Computed values

Task: estimate the PBEsol+SOC result for full-Heusler Rh2NiSn (1 1 0) (slab thickness = 4.3 Å).
Answer: surface energy σ 1.69 J/m2

Q: What does HISS give for the (11-20) surface of ScO in R-3m (8.2 Å film)?
A: The calculated E_gap is 0.00 eV.

Task: estimate the optB88-vdW result for Cl-site O in Hg3AsS4Cl in P6_3mc (substitution level 1/4) (remark: doubtful).
Answer: calculated largest eigenvalue gap in the neighborhood of the Fermi level 0.402 eV
As measured, undoped Hg3AsS4Cl (P63mc) has a band gap of 2.41 eV (optical absorption).

Task: estimate the HSE06 hybrid DFT result for Ir-site Cu in Ir4Ni in C2/m (substitution level 1/24).
Answer: mean density of states in a window of roughly ±0.4 eV centred on EF 0.821 states/eV per atom

Q: What does AM05 give for Mg substituting for Li in LiO in C2/m (1 in 24)?
A: The total spin moment per cell is 0.999 μ_B and the largest atomic spin magnetic moment is 0.408 μ_B.

Q: What does r2SCAN meta-GGA give for Ba2MgB2S6 in C2/m?
A: The V/N is 22.7 Å^3/atom.

Q: What does r2SCAN+D3(BJ) give for TaSeS in Pm?
A: The E_f is -1.09 eV per atom.

Q: What does r2SCAN+SOC give for Mg3Ga (1 1 1) in Pm-3m (slab thickness = 5.0 Å)?
A: The calculated E_gap is 0.00 eV.

Q: What does HSE06 hybrid DFT give for HfZr5P2As2 in Cm?
A: The E_f is -1.09 eV per atom.

Task: estimate the CAM-B3LYP result for Ca3Al2O6 in I4/mmm.
Answer: calculated largest eigenvalue gap in the neighborhood of the Fermi level 7.526 eV and calculated HOMO-LUMO gap 7.526 eV

Q: What does r2SCAN+D3(BJ)-ATM give for O-site Ge in AgNCO in Cmcm (substitution level 1/8)?
A: The calculated largest eigenvalue gap in the neighborhood of the Fermi level is 0.845 eV and the calculated HOMO-LUMO gap is 0.845 eV.
Experimentally, undoped AgNCO (Cmcm) has an optical gap of 4.0 eV (optical).

Task: estimate the DFT (PBEsol) result for Ag3Br3Cl2 in Cm.
Answer: mean density of states in a window of roughly ±0.4 eV centred on EF 0.451 states/eV per atom and enthalpy of mixing ΔH_mix from the C2/m end members Ag3Cl5 and Ag3Br5 2.656 meV/atom